First-principles data

With r²SCAN, we obtain for CuYS$_2$ (space group P3m1) an average volume per atom of 20.2 Å3/atom. In experiments on CuYS2 (Pnma), the volume is 21.06 Å³/atom (diffraction). Calculations on PtRh$_2$Hf (space group P4/mmm) with r²SCAN yield a density of 15.72 g/cm3, an energy of cohesion of 6.69 eV atom⁻¹ and an electronic density of states at the Fermi level N(E$_F$) of 0.569 per eV per atom. With a calculation of effective masses (r2SCAN on HSE06's structure, without spin-orbit coupling), we obtain for Zn$_2$As$_2$O$_7$ (space group C2/m) a hole effective mass in the lightest direction of 0.92 mₑ, a hole effective mass in the heaviest direction of 7.14 mₑ, a splitting between the top two valence bands at the VBM of 0.62 eV, a minimum energy separation to the next conduction band for states near the CBM of 4.37 eV and a minimum VB1–VB2 splitting over states near the VBM of 0.48 eV. Calculations on Pt$_3$PdS$_4$ (space group Cmmm) with r²SCAN yield a computed bandgap of 0.44 eV.